Calculated properties

Crystal & Space group & Case & experiment & Theory & Theoretical band gap [eV] \\
\hline
F3 O4 P1 Sn3 & #146 & biaxial ε∥ = +1%, (0001) plane & unstrained F3 O4 P1 Sn3 (R3): band gap = 4.31 eV (powder, 295 K, diffuse reflectance) & revTPSS & 4.01 \\
Na2InSn & F-43m & - & - & DFT-r2SCAN & 0.00 \\
Al1 Ga2 P3 & #156 & - & - & HSE06@PBE & 2.17 \\
L10 PdZn & P4/mmm & +1% uniaxial strain along [100] & - & PW91 & 0.00 \\